Computed values

crystal	space group	system	measured	method	remark	top zone-centre optical mode [cm^-1]
Mo3Ag	P4/mmm, tetragonal	-	-	PBEsol	without LO-TO splitting	256
NbVCN	P3m1	-	-	PBEsol	without LO-TO splitting	701
wurtzite ZnTe	-	-	ZnTe (F-43m): highest zone-centre phonon 176.8 cm⁻¹ (inelastic neutron scattering at room temperature)	PBEsol	without LO-TO splitting	184
B32 GaLi	-	biaxially strained by -3% in the (001) plane	-	vdW-DF2	without LO-TO splitting	295
rock-salt CaO	Fm-3m	-	highest zone-centre phonon 295 cm⁻¹ (infrared dielectric response)	PBEsol	without LO-TO splitting	275
A15 HgTi3	Pm-3n, cubic	-	-	PBEsol	without LO-TO splitting	327
nitratine (NaNO3)	-	-	NaNO3 (R-3c): highest zone-centre phonon 1384 cm⁻¹ (powder, film, micro-Raman)	PBEsol	without LO-TO splitting	1412
cubic InAgCs2Cl6	-	in the unit cell of Cs2AgBiCl6	unstrained InAgCs2Cl6 (Fm-3m): highest zone-centre phonon 298 cm⁻¹ (powder, Raman spectroscopy)	PBEsol	without LO-TO splitting	242
Hf3ZrN4	Pm-3m, cubic	-	-	PW91	without LO-TO splitting	512
B2 ScAg	Pm-3m	+2% uniaxial strain along [001]	-	PET-OMAD-S (machine-learned potential)	without LO-TO splitting	171
galena (PbS)	-	biaxially strained by +2% in the (001) plane	unstrained PbS (Fm-3m): highest zone-centre phonon 65.04 cm⁻¹ (300 K, zone-centre TO phonon)	PBEsol	without LO-TO splitting	77
β-Sn	-	-	highest zone-centre phonon 126.6 cm⁻¹ (β-Sn, Γ5 mode, zero-pressure value of fit to pressure data, Raman spectroscopy)	PBEsol	without LO-TO splitting	131
D022 Al3Nb	I4/mmm, tetragonal	-	-	PET-MAD-S 1.6 (machine-learned potential)	without LO-TO splitting	349
ZnBr2	R-3m, rhombohedral	-	-	PBE+D3(BJ)	without LO-TO splitting	194
GeSi3	P3m1, trigonal	biaxially strained by -1.6% in the (0001) plane	Si0.75Ge0.25 (diamond-type random alloy, Fd-3m): highest zone-centre phonon 502 cm⁻¹ (film, 300 K, Raman scattering)	PBEsol	without LO-TO splitting	507
MgAgSn	F-43m	-	-	PBEsol	without LO-TO splitting	198
KBrF4	I4/mcm, tetragonal	-	highest zone-centre phonon 530 cm⁻¹ (Raman spectroscopy)	PET-OMAD-S (machine-learned potential)	without LO-TO splitting	508
SrB6	Pm-3m, cubic	-	-	PET-OMAD-S (machine-learned potential)	without LO-TO splitting	1184
AlCuNi	P3m1, trigonal	-	-	PET-OMat-S (machine-learned potential)	without LO-TO splitting	337
rock-salt HfN	Fm-3m	-	-	r2SCAN	without LO-TO splitting	493
Al2CuRh	Fm-3m, cubic	-	-	PBEsol	without LO-TO splitting	312
zinc-blende ZnSe	F-43m, cubic	biaxially strained by +1% in the (111) plane	unstrained ZnSe (zincblende, F-43m): highest zone-centre phonon 207 cm⁻¹ (Raman scattering)	PBEsol	without LO-TO splitting	209
zinc-blende InP	F-43m, cubic	biaxially strained by +2% in the (111) plane	InP (F-43m): highest zone-centre phonon 304 cm⁻¹ (at room temperature, by Raman scattering, on a single crystal)	PBEsol	without LO-TO splitting	289
Bi2YO4Cl	P4/mmm, tetragonal	-	-	PBEsol	without LO-TO splitting	535
Al2AsSb	P-4m2, tetragonal	biaxially strained by +2% in the (001) plane	-	PET-OMat-S (machine-learned potential)	without LO-TO splitting	336
SrNaP	P-62m, hexagonal	-	-	PBEsol	without LO-TO splitting	248
NbO	Pm-3m, cubic	under 1.5 GPa	-	PBEsol	without LO-TO splitting	517
Ga2Y	P6/mmm, hexagonal	biaxially strained by -2.25% in the (11-20) plane	-	PBEsol	without LO-TO splitting	287
hcp Li	P6_3/mmc, hexagonal	-	-	PBEsol	without LO-TO splitting	308
hcp Mg	P6_3/mmc, hexagonal	-	highest zone-centre phonon 7.23 THz (hcp, 290 K, Γ3+ mode, from force-constant fit to measured phonon data)	PET-OMAD-S (machine-learned potential)	without LO-TO splitting	251
Al2AgTi	I-4m2, tetragonal	-	-	r2SCAN	without LO-TO splitting	327
cubic Li3Sb	-	-	-	PBEsol	without LO-TO splitting	344